Compound & Symmetry & Case & Theory & Remark & Result & observed \\
\hline
LaPdCuZn & R3m & - & PBEsol & - & bulk modulus 83 GPa & - \\
SrHfGe2O6 & F-43m, No. 216 & on the lattice of SrHfPb2O6 & PBEsol & doubtful & mh* (harmonic average over directions) 1.468 m_0 & - \\
Cs2U2O7 & C2/m, No. 12 & +2.25% biaxial strain in the (001) plane, other dimensions held & LDA & - & strain energy 13.50 meV per atom; mean in-plane normal stress in the tension-positive convention 4.854 GPa & - \\
Ag2AlGaSe4 & I-4, No. 82 & +1.6% biaxial strain in the (001) plane, other dimensions held & SCAN & - & calculated bandgap 1.1 eV & - \\
CaAu4Sn & F-43m, No. 216 & - & r2SCAN & - & density of states within about 0.2 eV of the Fermi energy 0.209 states/eV per atom & - \\
Ba2TiSnS6 & P4mm, No. 99 & -0.8% biaxial strain in the (001) plane & SevenNet-0 (machine-learned potential) & doubtful: it relaxed to a cell whose proportions differ from the given one's by over 8% & strain energy 0.900 meV per atom; mean in-plane normal stress in the tension-positive convention -0.678 GPa & - \\
MgCdZn4O6 & P3, No. 143 & -3% biaxial strain in the (0001) plane & MACE-MPA-0 (machine-learned potential) & - & strain energy 13.76 meV per atom; mean in-plane normal stress in the tension-positive convention -5.881 GPa & - \\
rhombohedral LaAlO3 & R-3c & - & HSE06 & doubtful: the cell is unstable against strain in DFT & bulk modulus 198 GPa & bulk modulus 177 GPa (rhombohedral perovskite, XRD) \\